DFT results

crystal; space group; case; method; result; experiment
MgCd2ZnO4; Cm; at 15 GPa; DFT-PBEsol; "ρ_calc 7.514 g/cm3; nearest-neighbor distance averaged over all atoms 2.140 Å; distance from zinc to the closest atom in its first coordination shell 2.101 Å; maximum distance from Zn to its first-shell neighbors 2.134 Å; (V − V0)/V0 -25.18 %"; -
cubic CdSe; F-43m; -; DFT (r2SCAN); "ρ_calc 5.496 g/cm3; nearest-neighbor distance averaged over all atoms 2.658 Å; unit-cell parameter a 6.139 Å; shortest Cd nearest-neighbor distance 2.658 Å"; density = 5.674 g/cm³ (sphalerite), a = 6.05 Å (cubic, 300 K)
Sc₃Y₂N₅; I4/mmm; -; DFT-PBEsol; "ρ_calc 5.070 g/cm3; nearest-neighbor distance averaged over all atoms 2.259 Å; unit-cell parameter a 3.292 Å; c lattice constant 23.14 Å; mean Y-site bond distance (CN = 6) 2.338 Å"; -
AlPS4; P222; -; PBE+D3(BJ); "ρ_calc 2.113 g/cm3; nearest-neighbor distance averaged over all atoms 2.098 Å; unit-cell parameter a 5.637 Å; b-axis length 5.640 Å; c lattice constant 9.205 Å; shortest Al nearest-neighbor distance 2.249 Å"; a = 5.61, b = 5.67, c = 9.05 Å (diffraction, on the paper's own axes)
CaZnO2; R-3m; R-3m order with 38% unlike pairs; DFT (r2SCAN); "ρ_calc 4.937 g/cm3; nearest-neighbor distance averaged over all atoms 2.238 Å; unit-cell parameter a 3.225 Å; c lattice constant 61.60 Å"; -
hexagonal close-packed Tc; -; -; DFT-PBEsol; "ρ_calc 11.64 g/cm3; nearest-neighbor distance averaged over all atoms 2.685 Å; unit-cell parameter a 2.722 Å; c lattice constant 4.354 Å; mean Tc-site bond distance (CN = 12) 2.704 Å"; density = 11.5 g/cm³ (hexagonal, 293.15 K), a = 2.735, c = 4.391 Å (hexagonal)
FeCr2Se4; Fd-3m; -; DFT (r2SCAN); "ρ_calc 5.455 g/cm3; nearest-neighbor distance averaged over all atoms 2.459 Å; unit-cell parameter a 10.50 Å; mean Se-site bond distance (CN = 4) 2.512 Å"; FeCr2Se4 (monoclinic, NiAs-related, C2/m): density = 5.71 g/cm³ (X-ray)
Mg2CdZnS4; Pm; -; DFT-PBEsol; "ρ_calc 3.316 g/cm3; nearest-neighbor distance averaged over all atoms 2.392 Å; unit-cell parameter a 6.873 Å; b-axis length 3.969 Å; c lattice constant 6.914 Å; β (conventional cell) 109.7 deg"; -
Ba₂InAsO₆; P4/mmm; -; DFT-PBEsol; "ρ_calc 6.877 g/cm3; nearest-neighbor distance averaged over all atoms 2.119 Å; unit-cell parameter a 4.080 Å; c lattice constant 8.130 Å; mean As-site bond distance (CN = 2) 1.746 Å"; -
CsAgFCl; P4/mmm; -; DFT-PBEsol; "ρ_calc 4.245 g/cm3; nearest-neighbor distance averaged over all atoms 2.564 Å; unit-cell parameter a 4.745 Å; c lattice constant 5.128 Å; mean Ag-site bond distance (CN = 6) 3.092 Å"; -
Li3Nb2Ir3B; R3m; -; DFT-PBEsol; "ρ_calc 11.38 g/cm3; nearest-neighbor distance averaged over all atoms 2.164 Å; unit-cell parameter a 5.557 Å; c lattice constant 13.00 Å; average first-shell bond length around the Nb site 2.756 Å"; -
ErSc; P-6m2; -; DFT-PBEsol; "ρ_calc 6.684 g/cm3; nearest-neighbor distance averaged over all atoms 3.318 Å; unit-cell parameter a 3.364 Å; c lattice constant 5.381 Å; mean Sc-site bond distance (CN = 12) 3.341 Å"; -
Au₂SiP₂; Cmcm; -; DFT-PBE; "ρ_calc 8.058 g/cm3; nearest-neighbor distance averaged over all atoms 2.309 Å; unit-cell parameter a 3.152 Å; b-axis length 11.29 Å; c lattice constant 11.21 Å; mean Si-site bond distance (CN = 9) 3.197 Å"; -
MgPb₂Zn₃S₆; P4/mmm; -; DFT-PBE; "ρ_calc 5.257 g/cm3; nearest-neighbor distance averaged over all atoms 2.532 Å; unit-cell parameter a 3.863 Å; c lattice constant 17.51 Å; mean Zn-site bond distance (CN = 6) 2.760 Å"; -
ZrTi3O8; Pmmm; -; DFT (r2SCAN); "ρ_calc 4.530 g/cm3; nearest-neighbor distance averaged over all atoms 1.973 Å; unit-cell parameter a 3.046 Å; b-axis length 6.593 Å; c lattice constant 6.621 Å; mean Zr-site bond distance (CN = 6) 2.059 Å"; -
HfGe₂SiO₈; C222; -; DFT-PBE; "ρ_calc 5.980 g/cm3; nearest-neighbor distance averaged over all atoms 1.876 Å; unit-cell parameter a 5.304 Å; b-axis length 9.416 Å; c lattice constant 5.336 Å; mean Si-site bond distance (CN = 6) 1.827 Å"; -
Sc₃GaN; Pm-3m; -; DFT-PBEsol; "ρ_calc 4.441 g/cm3; nearest-neighbor distance averaged over all atoms 2.350 Å; unit-cell parameter a 4.340 Å; mean Ga-site bond distance (CN = 12) 3.069 Å"; -
SbB₃N₄; P-6m2; -; rev-vdW-DF2; "ρ_calc 3.854 g/cm3; nearest-neighbor distance averaged over all atoms 1.737 Å; unit-cell parameter a 3.007 Å; c lattice constant 11.57 Å; mean Sb-site bond distance (CN = 3) 1.736 Å"; -
CuSnO₂; P4mm; -; PBE+D3(BJ); "ρ_calc 5.794 g/cm3; nearest-neighbor distance averaged over all atoms 2.031 Å; unit-cell parameter a 3.844 Å; c lattice constant 4.155 Å; mean Cu-site bond distance (CN = 4) 1.954 Å"; -
NaTaO₃; Cmcm; -; DFT-PBE; "ρ_calc 4.871 g/cm3; nearest-neighbor distance averaged over all atoms 1.977 Å; unit-cell parameter a 7.182 Å; b-axis length 8.342 Å; c lattice constant 5.734 Å; mean Na-site bond distance (CN = 4) 2.309 Å"; NaTaO3 (Pnma): density = 7.127 g/cm³ (single crystal)
PbFCl-type LaOI; P4/nmm; -; DFT-PBE; "ρ_calc 5.303 g/cm3; nearest-neighbor distance averaged over all atoms 2.770 Å; unit-cell parameter a 4.163 Å; c lattice constant 10.18 Å; mean I-site bond distance (CN = 18) 4.184 Å"; a = 4.144, c = 9.126 Å
KCeCo₂O₆; P4/mmm; -; DFT-PBEsol; "ρ_calc 6.197 g/cm3; nearest-neighbor distance averaged over all atoms 2.007 Å; unit-cell parameter a 5.416 Å; c lattice constant 3.591 Å; mean Ce-site bond distance (CN = 12) 2.548 Å"; -
BaSrZr2S6; P-6m2; -; DFT-PBEsol; "ρ_calc 4.157 g/cm3; nearest-neighbor distance averaged over all atoms 2.702 Å; unit-cell parameter a 6.714 Å; c lattice constant 6.137 Å; mean Zr-site bond distance (CN = 6) 2.538 Å"; -
Si₃GeO₈; Pmmm; -; DFT (r2SCAN); "ρ_calc 4.818 g/cm3; nearest-neighbor distance averaged over all atoms 1.781 Å; unit-cell parameter a 2.724 Å; b-axis length 5.990 Å; c lattice constant 6.017 Å; mean Si-site bond distance (CN = 6) 1.793 Å"; -